{"compound": "YAl2", "space_group": "Fd-3m, No. 227", "method": "PET-OMat-S (machine-learned potential)", "polycrystalline longitudinal elastic wave velocity vl [km s⁻¹]": 6.362, "speed of sound (shear waves, polycrystal) [km s⁻¹]": 3.980, "Debye characteristic temperature from elastic data [K]": 478.0, "observed": "Debye temperature 473 K (MgCu2 type, calorimetric, specific heat)"}
{"compound": "hcp Zn", "space_group": "P63/mmc", "method": "PBEsol", "volume per atom [Å³/atom]": 14.1, "observed": "volume 15.21 Å³/atom (diffraction)"}